First-principles data

We ran DFT (LDA) on MgGe2Sn3O6 [P4mm] and found that its mean atomic volume is 16 Å3/atom.
We ran DFT-PBEsol on AlTaN2O [C2/m] (+0.8% biaxial strain in the (001) plane) and found that its first-shell O bond distance (max.) is 1.977 Å and its ε_⊥ (normal to the (001) plane) is -0.350 %.
We ran DFT-PBE on a 2D sheet of gallium monoselenide (GaSe) and found that its cell parameter a is 3.820 Å, its ⟨d_NN⟩ is 2.489 Å and its separation of the outermost nuclei along the surface normal is 4.836 Å.
When γ-InSe [R3m] is calculated with GW (G0W0 from PBE), the calculated VBM–CBM gap is 0.9 eV. Experimentally, it has a band gap of 1.32 eV (rhombohedral, indirect).
We ran PBE+U on HoEu2Rh2Ge3 [Cmcm, orthorhombic] and found that its formation enthalpy is -0.7 eV per atom.
We ran DFT-PBE on hexagonal disilver oxide and found that its mean atomic volume is 15 Å3/atom. In experiments on Ag2O (Pn-3m), the volume is 17.98 Å³/atom (diffraction).
We ran SevenNet-0 (machine-learned potential) on GeSi4C4Sn [R3m] (+1.6% biaxial strain in the (0001) plane) and found that its mean atomic volume is 14 Å3/atom.
When ordered AlP0.6As0.2Sb0.2 [R3m, rhombohedral] is calculated with DFT-r2SCAN, the CBM effective mass is 0.34 m0.
We ran DFT-r2SCAN on Ta2Nb2WC5 [R-3m, rhombohedral] (under biaxial strain of +2% in the (0001) plane) and found that its mean atomic volume is 11 Å3/atom.
When Sr2CrVO6 [P4/mmm] (P4/mmm order with 67% unlike pairs) is calculated with DFT-PBE, the density ρ is 5.396 g/cm^3 and the ⟨d_NN⟩ is 2.075 Å.
When ordered InSe0.5S0.5 [R3m, rhombohedral] (under biaxial strain of +0.75% in the (0001) plane) is calculated with optB88-vdW, the mean atomic volume is 30 Å3/atom.
When Zr2CN [P4/mmm, tetragonal] (under biaxial strain of +2.4% in the (001) plane) is calculated with DFT-PBEsol, the density of electronic states g(E) within roughly 0.2 eV on either side of the Fermi level is 0.263 states/eV per atom and the average Fermi velocity is 7.758 10⁵ m/s.